Simulation summary

Compound	Symmetry	Case	experimental value	Functional	Remark	Result
ZnHfN2	P3m1	start: r²SCAN, carriers: holes	-	G₀W₀@r²SCAN	-	single-shot GW effective mass of holes in the lightest direction 0.45 m_0; m_h* (G0W0, heaviest direction) 2.13 m_0; assured hole density-of-states effective mass (G0W0) 0.68 m_0; G0W0 Fermi surface complexity factor for holes 1.2; assured hole complexity factor (G0W0) 1.2
Cu7TiTa7TcN16	C2/m	-	-	HSE06 hybrid DFT	-	theoretical electronic band gap 1.2 eV
Co4Zn3Ga7(11-20)	P63/mmc	-	-	r²SCAN+rVV10	-	surface formation energy 1.4 J/m²
copper gallium ditelluride (CuGaTe2)	Pna21	interstitial H	-	the study of a defect (r²SCAN+rVV10, against HSE06's band edges)	-	defect formation energy at mid-gap under the most favorable growth conditions 1.63 eV
Cs3PO4	P213	-	-	r2SCAN meta-GGA	-	theoretical direct gap E_g^dir 4.76 eV
PdTe3(0001)	P63mc	-	-	r²SCAN+rVV10	-	surface formation energy 0.3 J/m²
Mg2TeSe	R3m	-	-	HSEsol	-	magnetization M 0.0 μB per atom
MgSiB2	P42/mmc	(113) surface	-	r2SCAN meta-GGA	-	surface formation energy 1.2 J/m²
Er5TlGa2	I4/mcm	-	-	r2SCAN meta-GGA	-	average volume per atom 26 Å³/atom
La3Pd12ThS16	Fm-3	-	-	r2SCAN meta-GGA	-	modulus of rigidity (G) 36 GPa; Young modulus 98 GPa
Fe2GaV3O12	Cmcm	-	-	r²SCAN+U	-	modulus of rigidity (G) 59 GPa; Young modulus 148 GPa
Sc7TiP8	Fm-3m	-	-	r2SCAN meta-GGA	-	theoretical electronic band gap 0.0 eV
vanadyl arsenate (VO(AsO4))	P21/c	-	-	r²SCAN+rVV10	-	modulus of rigidity (G) 24 GPa; Young modulus 60 GPa
Sr4Pb4FeAl3V4O24	P-43m	-	-	HSE06 hybrid DFT	-	magnetization M 0.0 μB per atom
LaNiGe3(110)	I4mm	non-spin-polarized	-	r2SCAN meta-GGA	-	surface formation energy 1.1 J/m²
LiMg2Zn3	P63/mmc	-	-	r2SCAN meta-GGA	-	magnetization M 0.0 μB per atom
La3CBi(110)	Pm-3m	-	-	r²SCAN+rVV10	-	surface formation energy 0.9 J/m²
Ca9La2O12	P-3m1	-	-	HSE06 hybrid DFT	-	formation energy per atom -3.0 eV/atom
Cd6ZnSb2Te4	C2	(10-6) surface	-	the study of adsorption in HSE06+D4 (starting from r²SCAN+rVV10's structures)	-	energy of adsorption of oxygen from D4-corrected HSE06 0.96 eV; energy of adsorption of sulfur from D4-corrected HSE06 -0.67 eV; HSE06+D4 adsorption energy difference (O minus S) 1.64 eV
TeO3	Cmcm	-	TeO3 (R-3c): band gap 3.1 eV (reanalysis of a published diffuse reflectance spectrum), density 5.08 g/cm³ (288 to 298 K)	HSE06 hybrid DFT	-	theoretical direct gap E_g^dir 2.65 eV; theoretical E_g^SOC 2.65 eV; mass per unit volume 5.49 g/cm³; signed distance to the hull of all other phases (positive above) 13 meV/atom
Cu7Se4	P-3m1	-	-	r2SCAN meta-GGA	-	formation energy per atom -0.1 eV/atom
VO	Pmmn	(101) surface	-	r2SCAN meta-GGA	-	surface formation energy 1.4 J/m²
Si2As2H7	P-1	-	-	r2SCAN meta-GGA	-	average volume per atom 16 Å³/atom
La2Cu9Ti8Ru4O36	Immm	-	-	r2SCAN meta-GGA	the magnetic order is undecided	magnetization M 0.1 μB per atom